| formula | space group | case | method | volume [Å³ per atom] | measured |
|---|---|---|---|---|---|
| scheelite-type VYO4 | I41/a | +1.2% isotropic strain within the (100) plane | DFT (PBEsol) | 12 | unstrained VYO4 (I41/amd): volume 13.28 Å³/atom (diffraction) |
| C4H12I4N2 | P-1 | at 8 gigapascals | r2SCAN+SOC | 11 | C4H12I4N2 (P-1) at ambient pressure: volume 14.74 Å³/atom (295 K, diffraction) |
| AgSrGe3 | I4mm | - | HSE06 hybrid DFT | 22 | - |
| Ni8As2P | C2/m | - | DFT (PBEsol) | 11 | - |